Computed values

Formula	Space group	Functional	Remark	Result	lab value
In₃N₅Ti₂	No. 1	DFT-r2SCAN	-	energy of formation -0.79 eV/atom	-
Bi₃ScSn₂	No. 166	r²SCAN+rVV10	-	energy of formation -0.14 eV/atom	-
B₆La	No. 221	DFT-r2SCAN	-	volume 10.2 Å³/atom	volume = 10.26 Å³/atom (diffraction)
NiAl2ZrN4	R3m	DFT-r2SCAN	-	volume 10.8 Å³/atom	-
SrTaSO7	P-1	DFT-r2SCAN	-	density 5.07 g/cm³; energy above competing phases 48 meV/atom; cohesive energy 5.75 eV/atom	-
Fe₆La₁₂Sn	No. 204	DFT-PBEsol	-	net moment 0.10 μB/atom	-
AgMo(PO4)F2	P21/m	r²SCAN+rVV10	-	energy of formation -2.08 eV/atom	-
AgAlS₂	No. 115	DFT-HSE06	-	calculated band gap 2.70 eV	AgAlS2 (chalcopyrite, I-42d): band gap = 3.13 eV
CsFe₂P₄	No. 139	DFT-r2SCAN	-	volume 19.1 Å³/atom	-
In2RuO5	C2/c	DFT-r2SCAN	-	density 7.25 g/cm³; energy above competing phases 115 meV/atom; cohesive energy 4.65 eV/atom	-
CoFeGe₃Pd₃	No. 162	DFT-r2SCAN	-	bulk modulus 123 GPa	-
MoO₂	No. 141	r²SCAN+U	-	volume 12.9 Å³/atom	MoO2 (P21/c): volume = 10.83 Å³/atom (diffraction)
BiLaO₄Zn	No. 2	r²SCAN+rVV10	-	net moment 0.00 μB/atom	-
ordered P₂Se₀.₇₅S₄.₂₅	No. 5	DFT-r2SCAN	-	volume 25.8 Å³/atom	-
Co3ZnGa3	Pmm2	DFT-r2SCAN	-	net moment 0.01 μB/atom	-
CaMg₂N₂	No. 164	DFT-HSE06	-	calculated least direct gap 3.25 eV	band gap = 3.2 eV (trigonal P-3m1, powder, 300 K, diffuse reflectance)
Ge₄La₃Pd₇	No. 12	r²SCAN with the coupling to phonons	-	Sommerfeld coefficient γ in r2SCAN 23.52 mJ/(mol K²)	-
chalcopyrite AgAlSe₂	-	r²SCAN+rVV10	-	calculated least direct gap 1.77 eV	band gap = 2.7 eV (powder, diffuse reflectance)
F₄Ti	No. 43	r²SCAN+rVV10	-	volume 12.1 Å³/atom	-
BiNa₁₁O₁₆Sn₄	No. 3	DFT-HSE06	-	calculated band gap 2.01 eV	-
B₈CoV	No. 14	DFT-r2SCAN	-	density 4.36 g/cm³; energy above competing phases 121 meV/atom; cohesive energy 6.07 eV/atom; states at Fermi level 0.20 per eV per atom	-
SrRu2Te5	P-1	DFT-r2SCAN	-	energy of formation -0.63 eV/atom	-
CoO₆Sc₂Zr	No. 73	r²SCAN+U	-	density 4.68 g/cm³; energy above competing phases 21 meV/atom	-
As₃Co₂Ta	No. 187	PET-OMat, harmonic, on a structure that the potential relaxed and DFT didn't	-	lowest optical phonon at Γ (negative if imaginary) by a learned potential 115 cm⁻¹; highest phonon at Γ without the LO shift by a learned potential 239 cm⁻¹; lowest phonon among the waves that double the cell (negative if imaginary) by a learned potential 43 cm⁻¹; most imaginary phonon (negative, or 0 if there is none) by a learned potential 0 cm⁻¹; top of the phonon spectrum by a learned potential 263 cm⁻¹; mean phonon frequency by a learned potential 162 cm⁻¹	-
Ti3Mo2C3N2	P63/mmc	DFT-r2SCAN	-	volume 9.9 Å³/atom	-
Ag₃Ge₃Sc₂	No. 38	DFT-r2SCAN	-	volume 18.2 Å³/atom	-
Fe₃O₆PoSr₂	No. 121	DFT-r2SCAN	-	net moment 0.00 μB/atom	-
Fe₂₀Lu₂Ta₅V₃	No. 119	DFT-r2SCAN	-	shear modulus 86 GPa; Young's modulus 217 GPa	-
C₂₇FeHf₆Ti₂₀	No. 225	DFT-r2SCAN	-	energy of formation -0.90 eV/atom	-
Ag4MnO3S	P1	r²SCAN+rVV10	-	volume 15.0 Å³/atom	-
GeLaP₂	No. 2	r²SCAN+rVV10	-	energy of formation -0.86 eV/atom	-
C₃₆N₂S₅(201̄) surface	No. 5	r²SCAN+rVV10	may be polar	surface energy 0.26 J/m2	-